{"formula": "Ag₃InGa₂S₆ (silver indium gallium sulfide)", "sg": "C2/m, monoclinic", "xc": "r²SCAN", "mean distance from Ga to its 6 nearest neighbours [Å]": 2.462, "mean distance from In to its 6 nearest neighbours [Å]": 2.604}
{"formula": "Cu₂GaBTe₄", "sg": "I4̄, tetragonal", "case": "under uniaxial strain of -0.5% in the [100] direction", "xc": "r²SCAN", "energy relative to the unstrained cell [meV/atom]": 0.118, "uniaxial stress, positive in tension [GPa]": -0.313}
{"formula": "CaO (calcium oxide)", "case": "(110) biaxial strain, ε_∥ = +2%, ε_⊥ = 0", "xc": "PBEsol0", "calculated smallest direct gap [eV]": 6.364, "energy relative to the unstrained cell [meV/atom]": 9.656, "mean in-plane stress, positive in tension [GPa]": 5.460, "measured": "unstrained CaO (NaCl type, Fm-3m): smallest direct gap 6.88 eV (single crystal, 2 K, direct gap at X point)"}
{"formula": "SiPtO₄", "sg": "I4₁md, tetragonal", "xc": "SevenNet-l3i5 (machine-learned potential)", "energy of formation [eV per atom]": -1.5}
{"formula": "TaVCSe₂", "sg": "P3m1, trigonal", "xc": "rVV10", "energy of formation [eV per atom]": -0.7}
{"formula": "Sc2HfCdC", "sg": "P4/mmm", "xc": "OFR2", "energy of formation [eV per atom]": -0.6}
{"formula": "NaInGeO4", "sg": "I-4", "xc": "RPA@r²SCAN", "remark": "doubtful: it includes the strain energy of another functional's geometry", "energy of formation [eV per atom]": -1.9}
{"formula": "Hf₃Te₂SH₃Br₃", "sg": "Cm, monoclinic", "xc": "HSE06+D3", "calculated band gap [eV]": 2.5}
{"formula": "TiHfCN", "sg": "Pmm2", "xc": "RPA@r²SCAN", "energy of formation [eV per atom]": -0.8}
{"formula": "Ti4C2SnP", "sg": "P-6m2", "xc": "PET-OMAD-S (machine-learned potential)", "remark": "without LO-TO splitting", "top optical phonon [cm⁻¹]": 610}
{"formula": "TiPdSi (titanium palladium silicide)", "sg": "P6̄m2, hexagonal", "xc": "PET-OMAD-S (machine-learned potential)", "elastic constant C44 [GPa]": 69.22, "highest zone-centre vibration of the computed cell [cm⁻¹]": 354.4, "Poisson's ratio (Hill average)": 0.330, "longitudinal speed of sound in a polycrystal [km/s]": 5.835, "transverse speed of sound in a polycrystal [km/s]": 2.937, "elastic Debye temperature [K]": 402.7}
{"formula": "Cu2ZnZrSe4", "sg": "I-42m", "xc": "r²SCAN", "density [g/cm³]": 5.391, "mean distance to the nearest neighbour [Å]": 2.446, "lattice constant a [Å]": 5.741, "lattice constant c [Å]": 11.21, "mean distance from the Zr site to its 4 nearest neighbours [Å]": 2.560}
{"formula": "ordered MgBe₂S₁.₅Se₁.₅", "sg": "P3m1, trigonal", "xc": "PBEsol", "mean electron mass [electron masses]": 0.65}
{"formula": "LuTlSSe", "sg": "P6̄m2, hexagonal", "xc": "optB88-vdW", "remark": "doubtful: the cell isn't fully relaxed", "volume [Å³ per atom]": 27}
{"formula": "AlGaN2", "sg": "Pmc21", "xc": "r²SCAN", "remark": "without LO-TO splitting", "top optical phonon [cm⁻¹]": 735}
{"formula": "FrCsAgGaF6", "sg": "F-43m", "xc": "EV93", "mean electronic relative permittivity": 2.548, "long-wavelength refractive index (mean over directions)": 1.596, "birefringence (extraordinary less ordinary index)": 0.000}
{"formula": "AgCuIn₂S₄ (silver copper indium sulfide)", "sg": "I4̄, tetragonal", "xc": "r²SCAN+D4", "calculated band gap [eV]": 0.5}
{"formula": "TaCuAl", "sg": "Imma", "xc": "optB86b-vdW", "remark": "doubtful: it includes the strain energy of another functional's geometry", "energy of formation [eV per atom]": -0.3}
{"formula": "BeHg₄SSe₄", "sg": "R3m, rhombohedral", "xc": "HSE06", "volume [Å³ per atom]": 26}
{"formula": "Ca₃Sb₂S₄Te₂", "sg": "R3̄m, rhombohedral", "case": "(0001) biaxial strain, ε = +0.75%", "xc": "rVV10", "volume [Å³ per atom]": 27}
{"formula": "Li₃PSe₄", "sg": "I4̄2m, tetragonal", "xc": "SevenNet-0 (machine-learned potential)", "shear modulus (Hill average) [GPa]": 6.57, "Young's modulus (Hill average) [GPa]": 17.99, "elastic constant C11 [GPa]": 36.03, "elastic constant C12 [GPa]": 20.52, "elastic constant C13 [GPa]": 19.94, "elastic constant C33 [GPa]": 22.28}
{"formula": "TiPtGe", "sg": "P63/mmc", "xc": "PBEsol", "energy of formation [eV per atom]": -0.8}
{"formula": "SrBaAgBi intermetallic", "sg": "F4̄3m, cubic", "case": "with the lattice vectors of SrCaAgBi", "xc": "r²SCAN", "mean distance to the nearest neighbour [Å]": 3.397, "mean distance from the Ba site to its 8 nearest neighbours [Å]": 3.397}
{"formula": "RbLuS2", "sg": "P63/mmc", "xc": "SOGGA", "lowest optical phonon at the zone centre (negative if imaginary) [cm⁻¹]": 39.50}
{"formula": "TiS₂ (titanium sulfide)", "sg": "P6₃mc, hexagonal", "case": "(0001) biaxial strain, ε = +1.6%", "xc": "r²SCAN+D3(BJ)", "volume [Å³ per atom]": 20, "measured": "unstrained TiS2 (C2/m): volume 39.12 Å³/atom (diffraction)"}
{"formula": "RbKCsTiOF₅", "sg": "Imm2, orthorhombic", "xc": "HSE06", "density [g/cm³]": 3.220, "mean distance to the nearest neighbour [Å]": 2.178, "lattice constant a [Å]": 5.998, "lattice constant b [Å]": 7.396, "lattice constant c [Å]": 9.678, "mean distance from the Cs site to its 6 nearest neighbours [Å]": 2.890}
{"formula": "InGa6As5Sb2", "sg": "Imm2", "xc": "PET-OMat-S (machine-learned potential)", "elastic Debye temperature [K]": 271.1}
{"formula": "FeCoB₂ (iron cobalt boride)", "sg": "Imm2, orthorhombic", "xc": "HSE06", "calculated band gap [eV]": 0.0}
{"formula": "Pt₇Pd intermetallic", "sg": "Fm3̄m, cubic", "xc": "PBEsol", "lowest optical phonon at the zone centre (negative if imaginary) [cm⁻¹]": 94.36}
{"formula": "ZrSn2GeO8", "sg": "I-4", "xc": "AM05", "volume [Å³ per atom]": 11}
{"formula": "Y₂Zn₆Sn intermetallic", "sg": "P3̄m1, trigonal", "xc": "BLYP", "density of states within about 0.2 eV of the Fermi level [states/eV per atom]": 0.635}
{"formula": "ordered GeS₀.₅Se₀.₅Te", "sg": "P3m1, trigonal", "xc": "LDA", "density of states within about 0.4 eV of the Fermi level [states/eV per atom]": 0.510}